{"formula": "BaSrSn", "sg": "P4/nmm", "case": "constrained to the BaCaSn lattice", "xc": "HSE", "theoretical direct band gap [eV]": 0.336}
{"formula": "Ag3VSe4", "sg": "P-43m", "xc": "DD-PBE0", "theoretical direct band gap [eV]": 1.894}
{"formula": "Tl2SCl6", "sg": "Fm-3m", "xc": "DD-r2SCANH", "theoretical direct band gap [eV]": 3.539}
{"formula": "Ag2PbGeS2Se2", "sg": "C2", "xc": "MGGAC", "theoretical direct band gap [eV]": 1.438}
{"formula": "K5AuP2", "sg": "R-3m", "xc": "HSE", "theoretical direct band gap [eV]": 1.853}
{"formula": "FrLaS2", "sg": "P6_3/mmc", "case": "constrained to the FrLuS2 lattice", "xc": "HSE", "theoretical direct band gap [eV]": 3.029}
{"formula": "Na2ZnSnSTe3", "sg": "Cm", "xc": "HSE", "theoretical direct band gap [eV]": 1.004}
{"formula": "YAlF6", "sg": "Fm-3m", "case": "biaxial ε_∥ = -1.5%, (001) plane", "xc": "HISS", "theoretical direct band gap [eV]": 10.76, "energy relative to the unstrained structure [meV per atom]": 6.369, "average in-plane stress (tensile positive) [GPa]": -4.505}
{"formula": "Na2Au2SnPbO4", "sg": "C2", "case": "on the lattice of Ag2Au2SnPbO4", "xc": "GGA-PBEsol", "theoretical direct band gap [eV]": 0.904}
{"formula": "Pb3MgS4", "sg": "Amm2", "xc": "r2SCAN0+SOC", "remark": "doubtful: the k-points may have missed a band edge, or a crossing of bands", "theoretical direct band gap [eV]": 2.158}
{"formula": "Ga2AlB2As5", "sg": "Cm", "xc": "B3LYP", "theoretical direct band gap [eV]": 1.881}
{"formula": "GeSe (germanium(II) selenide)", "sg": "I4/m", "xc": "vdW-DF-C09", "theoretical direct band gap [eV]": 0.929, "experiment": "GeSe (Pnma): smallest direct gap = 1.15 eV (single crystal, room-temperature absorption)"}
{"formula": "InAlN2", "sg": "Pmn21", "xc": "RS-DDH", "theoretical direct band gap [eV]": 2.428, "experiment": "Al0.5In0.5N (alloy, wurtzite, P63mc): optical gap = 2.56 eV (film, sputtered on sapphire, degenerate n-type 10^20-10^21 cm-3, Burstein-Moss shifted)"}
{"formula": "antiperovskite Mg3NSb", "case": "under 6 GPa pressure", "xc": "GGA-PBEsol", "theoretical direct band gap [eV]": 0.888, "experiment": "Mg3NSb (Pm-3m): smallest direct gap = 1.3 eV (film, 295 K, optical absorption onset)"}
{"formula": "cubic trizirconium tetranitride", "case": "biaxial ε_∥ = -2%, (001) plane", "xc": "r²SCAN", "theoretical direct band gap [eV]": 0.900, "experiment": "unstrained Zr3N4 (cubic (c-Zr3N4), I-43d): band gap = 1.6 eV"}
{"formula": "BaLaS2F", "sg": "P4/nmm", "case": "biaxial ε_∥ = +0.5%, (100) plane", "xc": "HSE", "theoretical direct band gap [eV]": 1.319, "energy relative to the unstrained structure [meV per atom]": 0.408, "average in-plane stress (tensile positive) [GPa]": 0.498}
{"formula": "Al4NAs2Sb", "sg": "I-42m", "case": "at 0.5 GPa", "xc": "HSE", "theoretical direct band gap [eV]": 1.711}
{"formula": "Mg2ZnCdPt2O8", "sg": "Imm2", "xc": "PBE0", "theoretical direct band gap [eV]": 3.492}
{"formula": "BAl2N3", "sg": "Cc", "case": "biaxial ε_∥ = +1%, (100) plane", "xc": "vdW-DF-cx", "theoretical direct band gap [eV]": 3.189}
{"formula": "hexagonal WSi2", "sg": "P6222", "case": "+1% uniaxial strain along [1-100]", "xc": "r²SCAN", "remark": "doubtful: the gap is so narrow that the bands may be crossed or inverted", "theoretical direct band gap [eV]": 0.754}
{"formula": "MgCdSTe", "sg": "P3m1", "case": "uniaxial [0001] strain of -0.5%", "xc": "GGA-PBEsol", "theoretical direct band gap [eV]": 0.565}
{"formula": "GaAl2As2Bi", "sg": "I-4m2", "case": "constrained to the GaAl2As2Sb lattice", "xc": "HLE17", "theoretical direct band gap [eV]": 0.566}
{"formula": "B2NP", "sg": "P-4m2", "xc": "HSE06@PBE", "theoretical direct band gap [eV]": 1.287}
{"formula": "α-stannous sulfide", "sg": "Pnma", "case": "uniaxial [001] strain of -2%", "xc": "HISS", "theoretical direct band gap [eV]": 1.928, "experiment": "unstrained SnS (orthorhombic, Pnma): smallest direct gap = 1.3 eV (bulk)"}
{"formula": "Ba2CdO3", "sg": "Immm", "xc": "Hartree-Fock+SOC", "theoretical direct band gap [eV]": 8.627}
{"formula": "Mg2Zn3S3Te2", "sg": "R3m", "case": "+2% uniaxial strain along [1-100], other dimensions held", "xc": "HSE", "theoretical direct band gap [eV]": 1.485, "energy relative to the unstrained structure [meV per atom]": 2.761, "σ_uniaxial (tensile > 0) [GPa]": 1.770}
{"formula": "AlB3N4", "sg": "P-43m", "case": "at 4 GPa", "xc": "HSE", "theoretical direct band gap [eV]": 5.048}
{"formula": "wurtzite AlP", "sg": "P63mc", "case": "at 3 GPa", "xc": "r2SCAN0", "theoretical direct band gap [eV]": 4.357, "experiment": "AlP (F-43m) at ambient pressure: smallest direct gap = 3.62 eV (experimental value from Madelung's handbook)"}
{"formula": "K3Cu3P2", "sg": "R-3m", "case": "under 2 GPa pressure", "xc": "HSE", "theoretical direct band gap [eV]": 2.088}
{"formula": "La2O2Se (lanthanum oxyselenide)", "sg": "P-3m1", "case": "under 0.5 GPa pressure", "xc": "HSE", "theoretical direct band gap [eV]": 3.659}
{"formula": "CsHgF", "sg": "P4/nmm", "xc": "LDA", "theoretical direct band gap [eV]": 1.957}
{"formula": "LuAlCl6", "sg": "C2", "xc": "vdW-DF-cx", "theoretical direct band gap [eV]": 4.776}